| Compound | Symmetry | Case | Functional | Remark | Result | experimental value |
|---|---|---|---|---|---|---|
| BaAg2ZrTe4 | Cmm2 | - | PBE | - | calculated energy band gap 1.29 eV | - |
| CrMoO6 | P4/mmm | - | PBEsol | - | formation enthalpy -1.60 eV/atom | - |
| HfZrNbN3 | Imm2 | - | PBEsol | - | cell parameter a 3.165 Å; lattice parameter b 4.459 Å; cell length c 9.533 Å; ρ 9.989 g/cm^3; mean nearest-neighbor separation 2.213 Å; minimum distance from Hf to its nearest neighbors 2.188 Å | - |
| TiO2 (titania) | P3221 | +1.6% [1-100] uniaxial strain | GW (G₀W₀@PBE) | - | calculated energy band gap 5.59 eV | unstrained TiO2 (anatase, I41/amd): band gap 3.2 eV |
| K4CdP2 | R-3m | +1% [0001] uniaxial strain | LDA | - | lowest zone-centre optic mode frequency (negative when imaginary) 54.01 cm⁻¹ | - |
| tetragonal SrNbO3 | - | P = 5 GPa | PBE | - | ρ 5.857 g/cm^3; mean nearest-neighbor separation 2.148 Å; shortest interatomic distance involving Nb 2.020 Å | - |
| Ho2CoPtO6 | P21/c | - | PBE+U | - | V/N 11.7 Å³/atom | - |
| LiZnC12 | P6/mmm | - | PET-MAD-S 1.6 (machine-learned potential) | - | formation enthalpy -0.01 eV/atom | - |
| WSSe | P-3m1 | +3% [1-100]/[11-20] shear strain | GW (G₀W₀@PBE) | - | calculated energy band gap 1.12 eV | WSSe (P3m1): optical gap 1.9 eV (film, 1 layer, 0 K, photoluminescence) |
| Li2AuBi | Fm-3m | - | PBE | - | V/N 18.6 Å³/atom | Li2AuBi (F-43m): volume 18.38 Å³/atom (diffraction) |
| Au3Ag2Sn | C2/m | +1.2% equibiaxial strain in (001) | PBEsol | - | longest Au–X distance (X = first-shell neighbor) 3.090 Å; strain perpendicular to the (001) plane -1.048 % | - |
| 3R-gallium(II) selenide | - | -2% equibiaxial strain in (0001) | PBE+D3(BJ) | without LO-TO splitting | highest-frequency Γ mode without LO–TO splitting 318 cm⁻¹ | unstrained GaSe (γ, R3m): highest zone-centre phonon 307.4 cm⁻¹ (single crystal, 298 K, A1 mode, Raman scattering) |
| Ta2WAl9 | Fmmm | - | WC | - | density of electronic states g(E) within roughly 0.4 eV on either side of the Fermi level 0.291 states/eV per atom | - |
| CdS (cadmium sulphide) | P63mc | with the lattice vectors of CdSe | PET-OMat-S (machine-learned potential) | - | Hill-averaged shear modulus G_H 17.97 GPa; Young's modulus E in the Hill approximation 44.03 GPa; elastic constant C11 52.05 GPa; elastic constant C12 16.80 GPa; elastic constant C13 11.52 GPa; elastic constant C33 56.33 GPa | unstrained CdS (P63mc): shear modulus 15 GPa, Young's modulus 45 GPa, C13 46.2 GPa (single crystal, 298 K), C33 93.8 GPa; unstrained CdS (hexagonal, P63mc): C11 81.6 GPa (single crystal), C12 58.1 GPa (single crystal, constant electric field) |
| La2VMoN4 | P-6m2 | - | PBEsol | - | cell parameter a 3.066 Å; cell length c 11.89 Å; ρ 8.250 g/cm^3; mean nearest-neighbor separation 2.211 Å; minimum distance from N to its nearest neighbors 2.106 Å; longest N–X distance (X = first-shell neighbor) 2.574 Å | - |
| matlockite-type SrFCl | P4/nmm | - | r²SCAN | - | ρ 3.966 g/cm^3; mean nearest-neighbor separation 2.698 Å; cell parameter a 4.128 Å; cell length c 6.981 Å; avg. NN distance at the Sr site (4 neighbors) 2.495 Å | a = 4.11 Å (E0_1 type) |
| YMgBiSb | P4/nmm | - | PBE | - | formation enthalpy -0.57 eV/atom | - |
| SrTiO3 (STO) | Amm2 | - | PBEsol | - | V/N 11.9 Å³/atom | SrTiO3 (Pm-3m): volume 11.91 Å³/atom (diffraction) |
| ordered InSe0.75S0.25 | P3m1 | - | PET-OMAD-S+D3(BJ) (machine-learned potential) | - | elastic constant C44 15.90 GPa; Hill-averaged Poisson ratio 0.283 | - |
| beta-Si3N4 | P63/m | +1% biaxial strain in the (0001) plane | PBEsol | - | reciprocal of the direction-averaged inverse hole effective mass 1.060 m_0; energy relative to the unstrained structure 3.451 meV per atom; average in-plane stress (tensile positive) 5.411 GPa | - |
| CrCS | Pmn21 | -1.5% uniaxial deformation along [001], cell otherwise fixed | PBEsol | - | mean nearest-neighbor separation 1.792 Å; minimum distance from S to its nearest neighbors 1.708 Å; longest S–X distance (X = first-shell neighbor) 1.708 Å | - |
| ordered Ga0.75In0.25Sb | P-43m | - | PET-OMAD-S (machine-learned potential) | - | V/N 30.0 Å³/atom | - |
| Hf2GeSiO8 | I-4 | - | PBEsol | - | cell parameter a 4.779 Å; cell length c 10.40 Å; ρ 8.185 g/cm^3; mean nearest-neighbor separation 1.786 Å; minimum distance from Ge to its nearest neighbors 1.771 Å; longest Ge–X distance (X = first-shell neighbor) 1.771 Å | - |
| theophrastite (H2NiO2) | - | P = 0.5 GPa | rev-vdW-DF2 | - | highest spin moment of any atom 1.586 Bohr magnetons | H2NiO2 (beta, brucite type, P-3m1) at ambient pressure: ordered moment 2 μB (powder, for Ni, neutron diffraction) |